Simulation summary

Formula & Space group & expt. & Method & E$_f$ [eV per atom] \\
\hline
LaPrBr$_5$ (lanthanum praseodymium bromide) & P2$_1$/m, no. 11 & - & r²SCAN+rVV10 & -2.17 \\
Rb$_3$PaNp$_2$Te$_6$ (rubidium protactinium neptunium telluride) & C2/m, no. 12 & - & r²SCAN+rVV10 & -1.33 \\
Mo2 Na1 O8 Sc1 & P-3m1, No. 164 & - & r²SCAN & -2.53 \\
Sr$_4$N$_2$ICl & R$\bar{3}$m, no. 166 & - & r²SCAN+rVV10 & -1.55 \\
Sr-In-Bi compound SrIn$_8$Bi$_6$ & R$\bar{3}$, no. 148 & - & r²SCAN+rVV10 & -0.12 \\
La12Cu6O25 & C2 & - & r²SCAN & -2.79 \\
Sr2AgSn3 & Fmmm & - & r²SCAN & -0.58 \\
ScZrRuGa & P4mm & - & r²SCAN & -0.67 \\
CuNiSnO$_4$ (copper nickel tin oxide) & Imma, no. 74 & - & r²SCAN+U & -1.34 \\
Mg-Pt compound Mg$_3$Pt & P6$_3$cm, no. 185 & formation enthalpy = -215.6 kJ/mol (powder, 298 K, solution calorimetry) & r²SCAN & -0.62 \\
Cs$_3$SrSn$_2$Cl$_9$ (cesium strontium tin chloride) & P$\bar{3}$m1, no. 164 & - & r²SCAN+rVV10 & -2.01 \\
Sr$_2$NpO$_2$N$_2$ & I4/mmm, no. 139 & - & r²SCAN & -2.25 \\
K$_2$SrOsO$_6$ (potassium strontium osmium oxide) & I4/m, no. 87 & - & r²SCAN & -1.83 \\
ZrSnSe4 & P2/m & - & r²SCAN+rVV10 & -0.94 \\
Rb$_2$Mn$_2$(SO$_4$)$_3$ langbeinite & - & - & r²SCAN+U & -1.97 \\
Tl$_2$PbThSe$_4$ (thallium lead thorium selenide) & P2/m, no. 10 & - & r²SCAN+rVV10 & -1.11 \\
Fe2Rh9Pd & P4/mmm & - & r²SCAN & -0.04 \\
LaMnCoP$_2$ (lanthanum manganese cobalt phosphide) & I$\bar{4}$m2, no. 119 & - & r²SCAN & -0.98 \\
C$_{18}$H$_{18}$N$_4$O$_8$S$_2$Zn & P$\bar{1}$, no. 2 & - & r²SCAN+rVV10 & -0.40 \\
Sc$_6$Si$_2$PSe$_3$ & C2/m, no. 12 & - & r²SCAN & -1.51 \\
Sr-La-In compound SrLa$_2$In$_6$ & P6/mmm, no. 191 & - & r²SCAN & -0.61 \\
eta-Mo$_6$Ni$_6$C & - & - & r²SCAN & -0.08 \\
C$_3$H$_2$F$_3$N & P2$_1$2$_1$2$_1$, no. 19 & - & r²SCAN+rVV10 & -0.67 \\
RbSbH2Br8 & P-1 & - & r²SCAN+rVV10 & -0.66 \\
V5Mo4Re & P4/mmm & - & r²SCAN & -0.20 \\
Ag6PbF12 & R-3 & - & r²SCAN & -1.48 \\
Sr-Pd-Au compound Sr$_6$Pd$_3$Au & P2$_1$/m, no. 11 & - & r²SCAN & -0.52 \\
In$_2$S$_3$ (indium sulfide) & R$\bar{3}$, no. 148 & In2S3 (I41/amd): formation enthalpy = -0.737 eV/atom (298 K) & r²SCAN & -0.72 \\
Rb$_2$CdThS$_4$ (rubidium cadmium thorium sulfide) & P2/m, no. 10 & - & r²SCAN+rVV10 & -1.62 \\
Dion–Jacobson layered perovskite RbCa$_2$Ta$_3$O$_{10}$ & - & - & r²SCAN & -3.14 \\
La-Fe-Al compound La$_4$FeAl & P$\bar{1}$, no. 2 & - & r²SCAN & -0.05 \\
C$_{11}$H$_{14}$N$_2$O & C2/c, no. 15 & - & r²SCAN+rVV10 & -0.11 \\